[r2SCAN+D3(BJ)] triclinic YBrCl2 (space group #1): ΔEf = -2.58 eV atom⁻¹
[PET-OMAD-S (machine-learned potential)] MgCd3 (space group Pm-3m): K0 = 53 GPa [measured: MgCd3 (P63/mmc): bulk modulus = 40.1 GPa (Voigt average from measured stiffnesses)]
[MACE-MPA-0 (machine-learned potential)] Ti4Se5 (space group I4/m): c11 = 96.28 GPa, c12 = 44.24 GPa, c13 = 45.65 GPa, c33 = 157.1 GPa, c44 = 26.92 GPa
[GFN1-xTB (tight binding)] 2H-tungsten(IV) sulfide (space group #194), +1% isotropic strain within the (0001) plane (remark: doubtful: it relaxed to a cell whose proportions differ from the given one's by over 8%): cell volume per atom = 17.4 Å³ per atom [measured: unstrained WS2 (P63/mmc): volume = 17.68 Å³/atom (diffraction)]